Computed values

compound; symmetry; method; result; experimental value
ScOs2; #194; LAK; "lattice constant a 5.223 Å; lattice constant c 8.560 Å"; a = 5.179, c = 8.484 Å (C14)
YbB6; Pm-3m; DFT (LDA); lattice constant a 4.058 Å; a = 4.147 Å (single crystal, nominal composition, not analysed)
cobalt antimonate (CoSb2O6); #136; B3LYP; "lattice constant a 4.710 Å; lattice constant c 9.373 Å"; a = 4.64, c = 9.25 Å (trirutile)
alpha-tantalum hemicarbide; -; DFT-r2SCAN; "lattice constant a 3.111 Å; lattice constant c 4.944 Å"; a = 3.104, c = 4.939 Å (anti-CdI2 type, neutron powder diffraction)
CsCl-type IrAl; -; r²SCAN+D3; lattice constant a 2.980 Å; a = 2.983 Å (powder)
tin(IV) fluoride (SnF4); #139; DFT-PBEsol; "lattice constant a 4.106 Å; lattice constant c 8.186 Å"; a = 4.048, c = 7.93 Å (SnF4 type)
K2CuGa3Se6; #15; vdW-DF2; "lattice constant a 11.484 Å; lattice constant b 11.508 Å; lattice constant c 21.318 Å; cell angle β 97.84 degrees"; -
antifluorite potassium telluride; -; RPBE; lattice constant a 8.411 Å; a = 8.168 Å (antifluorite)
weissbergite (thallium antimony sulfide); #2; DFT-PBE; "lattice constant a 6.339 Å; lattice constant b 6.974 Å; lattice constant c 11.953 Å; cell angle α 104.71 degrees; cell angle β 96.53 degrees; cell angle γ 109.10 degrees"; a = 6.123, b = 6.293, c = 11.838 Å (on the paper's own axes)
t-tellurium; -; DFT-PBEsol; "lattice constant a 4.311 Å; lattice constant c 5.958 Å"; a = 4.457, c = 5.927 Å (hexagonal)
mixed-valence perovskite CsAuI3; -; MS2; "lattice constant a 8.252 Å; lattice constant c 12.157 Å"; a = 8.284, c = 12.092 Å (297 K, diffraction)
GdAl2; #227; PBE+D3; lattice constant a 7.803 Å; a = 7.903 Å (MgCu2 type (C15), X-ray diffraction)
A15 niobium-tin; #223; vdW-DF3-opt2; lattice constant a 5.283 Å; a = 5.291 Å (cubic, single crystal, 293 K, X-ray diffraction)
Y3Ga5O12 garnet; -; rev-vdW-DF2; lattice constant a 12.346 Å; a = 12.277 Å (cubic)
Hf5Sn3; #193; DFT (LDA); "lattice constant a 8.272 Å; lattice constant c 5.599 Å"; a = 8.333, c = 5.694 Å (X-ray powder diffraction)
potassium ferrite (KFeO2); #61; optB88-vdW; "lattice constant a 5.543 Å; lattice constant b 11.140 Å; lattice constant c 15.912 Å"; a = 5.6, b = 11.26, c = 15.941 Å (320 K, neutron powder diffraction, on the paper's own axes)
Ti3GeC2; #194; PBE+D3; "lattice constant a 3.061 Å; lattice constant c 17.682 Å"; a = 3.084, c = 17.8 Å (powder, energy-dispersive XRD)
Na2CdGe2Se6; #9; revPBE+D3; "lattice constant a 7.434 Å; lattice constant b 13.144 Å; lattice constant c 11.944 Å; cell angle β 98.42 degrees"; -
Zn2Mo3O8; #186; DFT-r2SCAN; "lattice constant a 5.769 Å; lattice constant c 9.933 Å"; a = 5.776 Å (synchrotron powder diffraction)
cadmium antimonide (CdSb); #61; DFT-HSE06; "lattice constant a 6.523 Å; lattice constant b 8.337 Å; lattice constant c 8.647 Å"; a = 6.471, b = 8.253, c = 8.526 Å (quoted from Almin, on the paper's own axes)
PbCu2O2; C2/c; MS2; "lattice constant a 8.013 Å; lattice constant b 8.229 Å; lattice constant c 6.043 Å; cell angle β 132.89 degrees"; a = 8.223, b = 8.289, c = 6.015 Å (diffraction, on the paper's own axes)
Bi2Hg3S2Cl8; #12; MS2; "lattice constant a 13.046 Å; lattice constant b 7.479 Å; lattice constant c 9.398 Å; cell angle β 117.20 degrees"; a = 12.938, b = 7.383, c = 9.261 Å (on the paper's own axes)
tungsten tetrachloride (WCl4); #12; DFT-r2SCAN; "lattice constant a 12.201 Å; lattice constant b 6.468 Å; lattice constant c 8.288 Å; cell angle β 130.68 degrees"; a = 11.782, b = 6.475, c = 8.062 Å (single crystal, single-crystal X-ray diffraction, on the paper's own axes)
CaC2-type lutetium dicarbide; -; BEEF-vdW; "lattice constant a 3.595 Å; lattice constant c 6.064 Å"; a = 3.563, c = 5.964 Å (CaC2 type, 297 K, neutron diffraction)